First-principles data

[r²SCAN+rVV10] Er2HfS5 in C2/m: shear modulus G = 28 GPa, Young's modulus of elasticity = 70 GPa
[r²SCAN+U] Cu2GaRhO4 in P-3m1: shear modulus G = 52 GPa, Young's modulus of elasticity = 143 GPa
[r²SCAN+U] Mn5Ti3Ge2O20 in P2/c: shear modulus G = 130 GPa, Young's modulus of elasticity = 328 GPa
[r²SCAN] MgRhB in Pnma: shear modulus G = 73 GPa, Young's modulus of elasticity = 189 GPa
[r²SCAN] Pt3Ga3Si4 in Im-3m: shear modulus G = 75 GPa, Young's modulus of elasticity = 194 GPa
[r²SCAN+D4] Ge11S14 in Amm2: shear modulus G = 15 GPa, Young's modulus of elasticity = 38 GPa
[r²SCAN] KV4O10F in Cm: shear modulus G = 27 GPa, Young's modulus of elasticity = 65 GPa
[r²SCAN+rVV10] BaSrTi2O6 (BST50) in R3m: shear modulus G = 72 GPa, Young's modulus of elasticity = 184 GPa
[r²SCAN] GaAl(BO3)2 in P2/c: shear modulus G = 134 GPa, Young's modulus of elasticity = 334 GPa
[r²SCAN] LiNi6O7 in C2/m: shear modulus G = 96 GPa, Young's modulus of elasticity = 248 GPa
[r²SCAN+U] RhTiSbO6 in P42nm: shear modulus G = 98 GPa, Young's modulus of elasticity = 256 GPa
[r²SCAN] MnFeIrSi in P4/nmm: shear modulus G = 105 GPa, Young's modulus of elasticity = 275 GPa
[r²SCAN+U] RbAlV3O8 in Cm: shear modulus G = 75 GPa, Young's modulus of elasticity = 195 GPa
[PBEsol] Ti3Pd2InO in Fd-3m: shear modulus G = 62 GPa, Young's modulus of elasticity = 166 GPa
[r²SCAN+rVV10] Mg2CdB2 in R-3m: shear modulus G = 56 GPa, Young's modulus of elasticity = 139 GPa
[r²SCAN] TiAl5 in P6322: shear modulus G = 49 GPa, Young's modulus of elasticity = 127 GPa
[PBEsol] LiMo2N3 in R-3m: shear modulus G = 128 GPa, Young's modulus of elasticity = 320 GPa
[r²SCAN] Ca2YTe3 in P-3m1: shear modulus G = 25 GPa, Young's modulus of elasticity = 65 GPa
[r²SCAN] Li2TiS3 in Fddd: shear modulus G = 38 GPa, Young's modulus of elasticity = 93 GPa
[r²SCAN] GaP (gallium phosphide) in P42/mnm: shear modulus G = 40 GPa, Young's modulus of elasticity = 104 GPa [observed: GaP (F-43m): shear modulus = 55.3 GPa (isotropic average of measured elastic constants), Young's modulus = 142 GPa]
[r²SCAN] Mg3Si(BO3)2(CO3)2 in R-3: shear modulus G = 93 GPa, Young's modulus of elasticity = 231 GPa
[r²SCAN] Li3Y2AlN4 in P-3m1: shear modulus G = 111 GPa, Young's modulus of elasticity = 259 GPa
[r²SCAN] BaYbMg3F10 in P21/c: shear modulus G = 35 GPa, Young's modulus of elasticity = 90 GPa
[r²SCAN] RbLuYSbO6 in C2: shear modulus G = 36 GPa, Young's modulus of elasticity = 92 GPa
[r²SCAN+rVV10] Ca3Al2O6 (tricalcium aluminate) in I4/mmm: shear modulus G = 81 GPa, Young's modulus of elasticity = 207 GPa [observed: Ca3Al2O6 (Pa-3): Young's modulus = 145 GPa]
[r²SCAN] Ru4Si3 in I4/mmm: shear modulus G = 129 GPa, Young's modulus of elasticity = 336 GPa
[r²SCAN] PtSbAs in P213: shear modulus G = 82 GPa, Young's modulus of elasticity = 204 GPa
[r²SCAN] Ag4Zn in P213: shear modulus G = 21 GPa, Young's modulus of elasticity = 59 GPa
[r²SCAN] Zr6N5 in P4/mmm: shear modulus G = 106 GPa, Young's modulus of elasticity = 276 GPa
[r²SCAN+rVV10] ZrFeRuSn in F-43m: shear modulus G = 103 GPa, Young's modulus of elasticity = 257 GPa
[PBEsol] Zr2Nb2In in P4/nmm: shear modulus G = 30 GPa, Young's modulus of elasticity = 84 GPa
[r²SCAN] Li2MgSc4Si8O24 in C2/m: shear modulus G = 57 GPa, Young's modulus of elasticity = 139 GPa